Ga4InP5 [Imm2] by r2SCAN+rVV10 (remark: doubtful: it includes the strain energy of another functional's geometry) → E_form -0.47 eV atom⁻¹
Hf2Mo2CN2 [Imm2] by r2SCAN meta-GGA → E_form -0.82 eV atom⁻¹
Ga5InN4As2 [P1] by DFT (PBEsol) → E_form -0.22 eV atom⁻¹
SrBaF2Br2 [P4mm] by r2SCAN meta-GGA → E_form -3.48 eV atom⁻¹
Ga5As4Sb [I-4m2] by DFT (PBEsol) → E_form -0.26 eV atom⁻¹
ScBaB2O6 [R-3] by DFT (PBEsol) → E_form -2.76 eV atom⁻¹
AlIn3Sc3N7 [R3m] by DFT-LDA (remark: doubtful: it includes the strain energy of another functional's geometry) → E_form -1.17 eV atom⁻¹
CuNiCaSi [P63mc] by DFT (PBEsol) → E_form -0.46 eV atom⁻¹
Hf2CSi [P63/mmc] by DFT (PBEsol) → E_form -0.86 eV atom⁻¹
CoMoP [P-62m] by DFT (PBEsol) → E_form -0.73 eV atom⁻¹
wurtzite beryllia [P63mc] by MACE-MPA-0 (machine-learned potential) → E_form -2.88 eV atom⁻¹; vs observed: formation enthalpy -609.4 kJ/mol (298 K, Kubaschewski thermochemical tables)
IrTi [Cmmm] by TPSS → E_form -0.87 eV atom⁻¹
Sn2Cd2AsSb3 [C2] by DFT-LDA (remark: doubtful: it includes the strain energy of another functional's geometry) → E_form 0.01 eV atom⁻¹
Cu2SrTe2 [P-3m1] by DFT (PBEsol) → E_form -0.63 eV atom⁻¹
ZnNiBaF6 [P312] by rMS-RPBEl → E_form -2.56 eV atom⁻¹
dizirconium carbide [P-31m] by r2SCAN-L (remark: doubtful: it includes the strain energy of another functional's geometry) → E_form -0.62 eV atom⁻¹